According to PET-MAD-S 1.6 (machine-learned potential), CsYZnTe₃ (space group Cmcm, orthorhombic) has a bulk elastic modulus of 21 GPa.

At the GGA-PBEsol level, ordered Hf₀.₅Zr₀.₅Si(100) (space group Pmn2₁, orthorhombic) (thickness t = 3.8 Å) shows a surface energy of 2.1 J/m2.

According to PET-OMat-S (machine-learned potential), a neutral Si vacancy (site 1 of 5) in Sn₄Ge₃Si₅ (space group Cm, monoclinic) (36 atoms per supercell, pure elements as reference) has a ΔEf of 1.4 eV.

At the GGA-PBE level, platinum shows a cell volume per atom of 16 A^3/atom. In the lab, it shows a volume of 15.09 Å³/atom (diffraction).